Compound	Symmetry	Case	Method	Remark	Result	observed
Al4PAs3	P3m1	Si substituting for As (site 2 of 3), 1 in 12	r²SCAN0	doubtful	net spin magnetization integrated over the cell 0.000 μ_B; maximum local spin moment 0.000 μ_B	-
cubic Ca$_{2}$AuGa	Fm$\bar{3}$m, cubic	He$_{i}$[0] center, 32-atom cell, from the pure elements	r²SCAN	-	formation energy E$_{f}$ 1.73 eV	-
monoclinic La$_{3}$Co$_{2}$Ni$_{4}$	C2/m, monoclinic	Ba$_{La}$ center (site 2 of 2), 1 in 9	HSE	doubtful: the cell isn't fully relaxed	density of states N(E) averaged over approximately E$_{F}$ ± 0.4 eV 0.420 states/eV per atom	-
triclinic ordered Ga$_{0.75}$Al$_{0.25}$P$_{0.875}$Sb$_{0.125}$	P1, triclinic	-	r²SCANh	-	theoretical maximum bandgap in the neighbourhood of the Fermi energy 1.579 eV; theoretical occupied-unoccupied gap 1.579 eV	-
orthorhombic ordered Hf$_{5}$Mo$_{0.5}$W$_{0.5}$Cu$_{2}$	Cmmm, orthorhombic	-	r²SCAN	-	density of states N(E) averaged over approximately E$_{F}$ ± 0.4 eV 0.924 states/eV per atom	-
rhombohedral Ta$_{2}$Co$_{3}$Au$_{2}$(0001)	R$\bar{3}$m, rhombohedral	6.6 Å film	BEEF-vdW	-	E$_{vac}$ − E$_{F}$ 4.98 eV	-
Hf4Zr4Ir4CoNi3	P-43m	-	HSE	-	E$_{f}$ -0.75 eV/atom	-
trigonal ordered W$_{0.5}$Mo$_{0.5}$Al$_{5}$	P312, trigonal	Zn$_{Al}$ center (site 1 of 5), 1 in 30	r²SCAN	-	density of states N(E) averaged over approximately E$_{F}$ ± 0.4 eV 0.187 states/eV per atom	-
monoclinic ScBi$_{3}$S$_{6}$(010)	P2$_{1}$/m, monoclinic	7.7 Å film	PET-OMAD-S+D3(BJ) (machine-learned potential)	-	E$_{surf}$ 0.68 J m⁻²	-
Y5ZrSb6	C2/m	neutral Y vacancy (site 2 of 3), 36-atom cell	HSE	-	density of states N(E) averaged over approximately E$_{F}$ ± 0.4 eV 0.164 states/eV per atom	-
tetragonal YCu$_{6}$Ge$_{2}$	P4/mmm, tetragonal	V$_{Cu}$[0] center (6-fold site), 36-atom cell	r²SCAN	-	average outward movement of the atoms coordinating the defect site -0.136 Å; maximum host-atom displacement Δr$_{max}$ 0.183 Å	-
hexagonal Nb$_{2}$NiAl$_{3}$(10$\bar{1}$0)	P6$_{3}$/mmc, hexagonal	4.4 Å film	HSE	-	theoretical VBM–CBM gap 0.00 eV	-
hexagonal Ta$_{3}$AsP$_{2}$	P$\bar{6}$m2, hexagonal	Bi$_{P}$ center, 1 in 8	r²SCAN	-	ΔE$_{sub}$ 4.41 eV	-
rhombohedral KIrSe$_{2}$	R$\bar{3}$m, rhombohedral	-	r²SCAN	doubtful	conduction-band effective mass 0.34 m_0	-
beta-TeO$_{3}$	-	-	SevenNet-l3i5 (machine-learned potential)	-	volume 12.1 Å³ per atom	volume 11.35 Å³/atom (diffraction)
rhombohedral PtAu$_{11}$Sn$_{12}$Sb$_{12}$	R3, rhombohedral	-	r²SCAN+rVV10	-	density of states N(E) averaged over approximately E$_{F}$ ± 0.4 eV 0.446 states/eV per atom	-